## Li3B4O6N (R3)
r²SCAN results
ΔHf: -2.3 eV per atom

## VTe (vanadium monotelluride) (P63/mmc)
r²SCAN+rVV10 results
maximum local moment m_max: 2.59 Bohr magnetons
magnetization: 0.00 T
energy of the lowest non-ferromagnetic order relative to the ferromagnetic state: -130 meV per magnetic atom

## ZrMn2GaGe (I4mm)
r²SCAN results
G: 58 GPa
elastic modulus: 147 GPa

## Li2Mn2GaTe5 (Cc), (110) surface
r²SCAN results
γ_surf: 0.3 J/m²

## magnesium vanadium oxide (MgV3O9) (C2/c)
r²SCAN results
net magnetic moment per magnetic atom with unconstrained spin directions: 0.50 Bohr magnetons

## zinc tungsten nitride (ZnWN2) (R3m)
r²SCAN results
D_calc: 11.65 g/cm3
ΔE vs. competing phases: 35 meV atom⁻¹
cohesive energy per atom: 5.17 eV per atom

## gold vanadium oxide (Au5VO4) (P-1)
r²SCAN+U results
ΔHf: -0.8 eV per atom

## thallium titanium oxide (Tl4TiO4) (P21/c)
r²SCAN+rVV10 results
ΔHf: -1.6 eV per atom

## W2Al4Si (P2/m), (112) surface
r²SCAN results
WF: 4.5 eV

## Si2O3(CO3) (Pmn21)
r²SCAN+rVV10 results
atomic volume: 12 Å^3/atom

## Cr4SeS5 (C2), transition: Curie
HSE06 fit to orders, Monte Carlo results
TC from Jij fitted to HSE06 energies of spin configurations: 274 K

## silver platinum selenide (Ag4PtSe3) (R-3)
r²SCAN+rVV10 results
net magnetization: 0.0 μB per atom

## manganese copper gold nitride (Mn4Cu2Au2N) (I4/mmm)
r²SCAN results
maximum local moment m_max: 3.66 Bohr magnetons
magnetization: 0.00 T
unsigned degree of spin polarisation at EF: 0.00 %
energy of the lowest non-ferromagnetic order relative to the ferromagnetic state: -60 meV per magnetic atom

## Cr2GeO5 (P-1)
r²SCAN+U+rVV10 results
D_calc: 5.10 g/cm3
ΔE vs. competing phases: 13 meV atom⁻¹

## CsRbKAuPb3Sn (Pc), (010)-oriented surface
r²SCAN results
γ_surf: 0.3 J/m²

## Nb2VMn6 (P1)
r²SCAN results
maximum local moment m_max: 3.10 Bohr magnetons
magnetization: 0.00 T
unsigned degree of spin polarisation at EF: 0.00 %

## Mn5TeCl9 (P21/c)
HSE results
calculated minimum direct band gap: 1.00 eV

## Sc-Mn-Ni compound Sc6MnNi (Amm2)
r²SCAN results
atomic volume: 21 Å^3/atom

## AlTaO4 (aluminum orthotantalate) (I41/a)
GGA-PBEsol results
atomic volume: 10 Å^3/atom
observed: AlTaO4 (C2/m): volume 11.73 Å³/atom (diffraction)

## ruthenium tungsten oxide (Ru2WO7) (P21)
r²SCAN+rVV10 results
net magnetization: 0.0 μB per atom

## bismuth chromium vanadium telluride (Bi2Cr4V3Te6) (P-3m1)
r²SCAN with spin-orbit coupling, self-consistent results
magnetic anisotropy constant K (r²SCAN, self-consistent): 0.88 MJ/m³
magnetocrystalline anisotropy energy (MAE) per magnetic atom from self-consistent r²SCAN calculations: 0.276 meV

## Cs2TlCuMn2Te4 (P42/nnm)
HSE results
average altermagnetic splitting ⟨ΔE⟩ from HSE06: 0.024 eV

## molybdenum telluride (Mo3Te5) (P-1)
r²SCAN+rVV10 results
ΔE vs. competing phases: 30 meV atom⁻¹
cohesive energy per atom: 4.09 eV per atom
density of states at the Fermi level: 0.14 per eV per atom

## Cu4(SO4)Te (P4/n)
r²SCAN+rVV10 results
net magnetization: 0.0 μB per atom